Computed values

| compound | space group | method | E_form [eV per atom] | observed |
|---|---|---|---|---|
| LuNi | Cmcm, orthorhombic | DFT (r2SCAN) | -0.45 | LuNi (Pnma): formation enthalpy -94.59 kJ/mol (powder, high-temperature direct synthesis calorimetry) |
| CsNaTe | P4/nmm, tetragonal | r2SCAN+rVV10 | -1.24 | - |
| SrIr₂P₂ | P3₂21, trigonal | DFT (r2SCAN) | -1.04 | - |
| NaY₂InS₄ | P2/m, monoclinic | r2SCAN+rVV10 | -1.86 | - |
| BaSr₂Ag₃P₃ | P6₃22, hexagonal | DFT (r2SCAN) | -0.88 | - |
| Bi2CuO4 | P4/ncc | r2SCAN+rVV10 | -1.22 | - |
| FePt2Ag | P4/mmm | DFT (r2SCAN) | -0.11 | - |
| LiCrVO₄ | Imma, orthorhombic | r2SCAN+U | -2.44 | - |
| Lu₂Pt₂Sn | P4/mbm, tetragonal | DFT (PBE) | -1.09 | - |
| KNa2Bi | Fm-3m | DFT (PBE) | -0.40 | - |
| RbPdCN | P4mm, tetragonal | r2SCAN+rVV10 | -0.22 | - |
| FrCaI₃ | P6₃/mmc, hexagonal | r2SCAN+rVV10 | -1.82 | - |